compound & space group & system & observed & theory & result \\
\hline
Ca₂SiTe₄ & P2₁/m, monoclinic & - & - & MACE-MPA-0+D3(BJ) (machine-learned potential) & lowest Γ-point phonon frequency excluding acoustic modes (imaginary reported as negative) -46.82 cm⁻¹ \\
Ca4Zr3O10 & I4/mmm & at 6 GPa & - & hybrid DFT (HSE06) & volume strain εV -3.582 % \\
Ba₂RhPdSn₄ & Amm2, orthorhombic & - & - & DFT (r2SCAN) & a-axis lattice constant 7.758 angstrom; length of lattice vector b 4.409 angstrom; unit-cell parameter c 12.77 angstrom; mass per unit volume 7.287 g/cm³; ⟨dNN⟩ 2.929 angstrom; shortest center-to-vertex distance in the Sn coordination polyhedron 2.744 angstrom \\
TaF₅ & P4/n, tetragonal & - & TaF5 (C2/m): volume 14.23 Å³/atom (diffraction) & optB88-vdW & average volume per atom 13.5 Å3/atom \\